First-principles data

DFT-PBE gives Mo2C [Pbcn] a mean atomic volume of 12.5 A^3/atom.

DFT-PBEsol gives niobium tetratelluride [P4/mcc, no. 124] a mean atomic volume of 28.6 A^3/atom. Measurements on it find a volume of 28.88 Å³/atom (diffraction).